According to r²SCAN+rVV10, TaMo2N [C2/m, No. 12] has a V/N of 13.4 Å^3/atom.
At the GGA-PBEsol level, KNaTeBr6 [P312, No. 149] (uniaxial strain ∥ [11-20]: -0.5%) shows a V/N of 36.0 Å^3/atom.
At the PET-MAD-S 1.6 (machine-learned potential) level, PtInSi [F-43m, No. 216] shows a minimum optical phonon frequency ω_min at the Γ point (imaginary modes negative) of 165.2 cm-1.
According to r²SCAN, GaPTe2 [R-3m, No. 166] has a mass density of 6.044 g/cm³, a mean nearest-neighbour (NN) spacing of 2.882 Å, a unit cell dimension a of 4.092 Å, a unit-cell parameter c of 20.23 Å and a mean bond length between the P site and its 6 nearest neighbours of 2.862 Å.
As measured, YVO4 (I41/amd) has a thermal conductivity of 12.1 W/(m K) (along c, 295 K, quasi-one-dimensional flash method), a thermal conductivity of 8.9 W/(m K) (in the basal plane, 295 K, quasi-one-dimensional flash method) and a thermal conductivity of 9.5 W/(m K) (single crystal, along c, undoped, approximate literature average). According to r²SCAN, YVO4 [P4/nbm, No. 125] has a minimum optical phonon frequency ω_min at the Γ point (imaginary modes negative) of 144.0 cm-1, a directionally averaged lattice thermal conductivity κL at 300 K of 6.385 W m⁻¹ K⁻¹, a lattice thermal conductivity perpendicular to the c axis at 300 K of 6.074 W m⁻¹ K⁻¹, a phonon thermal conductivity along the c-axis at 300 K of 7.009 W m⁻¹ K⁻¹ and an isotopically pure lattice thermal conductivity κ_pure at 300 K, averaged over x, y and z of 6.389 W m⁻¹ K⁻¹.
At the GGA-PBEsol level, Y3CdAl3Ge2 [P-62m, No. 189] shows a resistivity ρ at 300 K of 68.3 μΩ·cm.
According to GGA-PBEsol, Pb6SSe5 [C2/m] has a minimum optical phonon frequency ω_min at the Γ point (imaginary modes negative) of 38.58 cm-1, a directionally averaged lattice thermal conductivity κL at 300 K of 1.550 W m⁻¹ K⁻¹ and an isotopically pure lattice thermal conductivity κ_pure at 300 K, averaged over x, y and z of 1.554 W m⁻¹ K⁻¹.
At the GGA-PBEsol level, Na2ZnSiS2Se2 [Fmm2, No. 42] (biaxially strained by +2.4% in the (010) plane) shows an energy difference ΔE with respect to the unstrained lattice of 7.596 meV per atom and a mean in-plane normal stress in the tension-positive convention of 2.043 GPa.
According to PBE0, Ga3Al2P3Sb2 [Imm2] (-3% biaxial strain in the (001) plane, other dimensions held) has a calculated minimum direct band gap of 1.568 eV.
At the r²SCAN level, HfTa3Si2 [Fmm2, No. 42] shows a calculated energy gap of 0.00 eV.
At the PET-OMAD-S (machine-learned potential) level, LiTiPdGa [F-43m, No. 216] shows a vL (polycrystal) of 5.217 km/s, a polycrystalline transverse sound velocity of 2.708 km/s and a Debye temperature ΘD from the average sound velocity of 374.5 K.
At the HSE level, Ti3LiAl2 [Cmmm] shows a ΔEf of -0.14 eV per atom.
At the PET-OMAD-S+D3(BJ) (machine-learned potential) level, Li2HgSiSe4 [I-42m] shows a G_VRH of 13.45 GPa, a Hill-averaged Young's modulus of 36.52 GPa, a second-order elastic constant C11 of 60.47 GPa, a second-order elastic constant C12 of 43.28 GPa, a second-order elastic constant C13 of 33.14 GPa and a second-order elastic constant C33 of 49.73 GPa.
At the LDA level, KGaSe2 [I-42d, No. 122] shows a reciprocal of the direction-averaged inverse hole effective mass of 0.472 m_e.
At the GGA-PBEsol level, La6N2Se3S [C2, No. 5] shows a DOS within ~0.4 eV of EF of 0.434 states/eV per atom, a G_VRH of 45.69 GPa, a Hill-averaged Young's modulus of 117.2 GPa, a ν_VRH of 0.282, a vL (polycrystal) of 4.763 km/s and a polycrystalline transverse sound velocity of 2.624 km/s.
At the rev-vdW-DF2 level, NaSrZnBi [F-43m, No. 216] shows a V/N of 29.4 Å^3/atom.